PET-OMAD-S (machine-learned potential) predicts that Hf2PbCaO6 (space group Imm2, No. 44) (remark: without LO-TO splitting) has a maximum zone-center phonon frequency (no LO-TO splitting) of 783 1/cm. MGGAC predicts that Cs3F2Cl (space group P-3m1) has a CBM effective mass of 0.62 m0. r2SCAN+SOC gives Sc4ZnP4S (space group R3m, No. 160) a computed minimum direct energy gap of 1.596 eV. DFT (PBEsol) predicts that PdBaGe3 (space group I4mm, No. 107) (-1% uniaxial strain along [110]) (remark: without LO-TO splitting) has a maximum zone-center phonon frequency (no LO-TO splitting) of 207 1/cm. DFT (r2SCAN) predicts that cubic CaSiO3 perovskite (space group Pm-3m) (+2% uniaxial strain along [001]) has a volume per atom of 9.2 Å^3/atom. In the lab, unstrained CaSiO3 (P-1) shows a volume of 13.23 Å³/atom (diffraction). DFT (PBEsol) gives Cu5CaSi (space group P4/mmm, No. 123) a N(E) within ~0.2 eV of EF of 0.271 states/eV per atom. DFT (r2SCAN) predicts that IrAuO2 (space group P63/mmc, No. 194) has a CBM effective mass of 0.61 m0. DFT (r2SCAN) gives CuNiMg2 (space group P4/mmm, No. 123) an electron-phonon resistivity at 300 K of 5.8 μΩ cm. PET-OMat-S (machine-learned potential) predicts that PdNiCo4Y6 (space group I4/mmm, No. 139) has a volume per atom of 19.4 Å^3/atom. LAK predicts that MoTiC (space group Cm, No. 8) has an E_form of -0.50 eV atom⁻¹. hybrid DFT (HSE06) predicts that SnIn7Ni4 (space group P-43m, No. 215) has a volume per atom of 19.6 Å^3/atom. hybrid DFT (HSE06) predicts that PdFe3B2 (space group Fmm2, No. 42) has a magnetic moment per atom of 1.39 Bohr magnetons per atom. DFT-LDA predicts that Sc2MgSiN4 (space group I-42m, No. 121) has a volume per atom of 12.3 Å^3/atom. DFT (r2SCAN) gives Mg2HfZrN4 (space group P2/m) (+1.2% biaxial strain in the (010) plane) a lattice parameter a of 5.500 Å, a b lattice parameter of 3.179 Å, a length of lattice vector c of 5.596 Å, a ρ of 6.753 g/cm^3, a mean NN distance of 2.231 Å and a smallest first-neighbour distance of zirconium of 2.220 Å. DFT (PBEsol) gives Co3Cr (space group Pm-3m, No. 221) a lowest q = 0 optical phonon frequency ν_opt (minus sign if imaginary) of 184.2 1/cm. rMS-RPBEl predicts that MoGeO2 (space group R-3m, No. 166) (-1% uniaxial strain along [11-20]) has a computed electronic band gap of 0.00 eV. hybrid DFT (HSE06) predicts that L12 AlPt3 (+1.6% biaxial strain in the (110) plane, other dimensions held) has a N(E) within ~0.2 eV of EF of 0.580 states/eV per atom, a mean Fermi velocity ⟨vF⟩ of 4.491 10⁵ m/s, an energy difference ΔE with respect to the unstrained lattice of 12.29 meV/atom and an average of the two in-plane principal stresses (tension taken as positive) of 8.240 GPa. MS-PBEl predicts that Ca2ScSe3 (space group Immm) has a volume per atom of 24.6 Å^3/atom. PET-MAD-S 1.6 (machine-learned potential) predicts that Cu3PtTa2 (space group R-3m, No. 166) has a lowest q = 0 optical phonon frequency ν_opt (minus sign if imaginary) of 86.03 1/cm. r2SCAN+SOC predicts that GaCdZr4 (space group I422, No. 97) has a volume per atom of 21.4 Å^3/atom. r2SCAN+D3(BJ) predicts that As2OSeS (space group P1, No. 1) (-2.4% biaxial strain in the (010) plane) has a volume per atom of 20.7 Å^3/atom. DFT-LDA gives ordered GaP0.6Sb0.4 (space group I-4m2, No. 119) a computed electronic band gap of 0.17 eV. hybrid DFT (HSE06) predicts that Ni2LaPN (space group Cmcm, No. 63) has an E_form of -0.83 eV atom⁻¹. DD-r2SCANH+SOC gives rocksalt PbSe (+1% biaxial strain in the (110) plane) (remark: doubtful: the gap is so narrow that the bands may be crossed or inverted) a computed minimum direct energy gap of 0.204 eV. Measurements on unstrained PbSe (rocksalt, Fm-3m) find a smallest direct gap of 0.29 eV (300 K, direct). DFT (r2SCAN) gives post-perovskite SnCaO3 (+2% uniaxial strain along [100]) a maximum distance from Sn to its first-shell neighbors of 2.120 Å and an average strain perpendicular to the loading direction of -0.311 %. PBEsol+U predicts that 2H-CuYO2 (+1.6% uniaxial strain along [0001], other dimensions held) has an energy difference ΔE with respect to the unstrained lattice of 2.947 meV/atom and a uniaxial normal stress (compression negative) of 4.312 GPa. r2SCAN+rVV10 predicts that AlVTi2C2 (space group P3m1, No. 156) has a N(E) within ~0.4 eV of EF of 0.358 states/eV per atom. DFT (PBEsol) predicts that MoTa2N3 (space group R32, No. 155) has a lowest q = 0 optical phonon frequency ν_opt (minus sign if imaginary) of 201.8 1/cm. hybrid DFT (HSE06) gives Al2Sc5N7 (space group R-3m, No. 166) a computed electronic band gap of 1.32 eV. hybrid DFT (HSE06) gives GaAl2SbAs2 (space group P1, No. 1) a ρ of 4.398 g/cm^3, a mean NN distance of 2.492 Å, a lattice parameter a of 7.130 Å, a b lattice parameter of 7.131 Å, a length of lattice vector c of 7.918 Å and a mean interatomic distance between antimony and its 4 nearest neighbouring atoms of 2.635 Å. DFT (r2SCAN) gives CuInYMg (space group F-43m, No. 216) an electron-phonon resistivity at 300 K of 18.6 μΩ cm. BEEF-vdW gives Zn2La3Si (space group Cmmm, No. 65) a volume per atom of 26.6 Å^3/atom.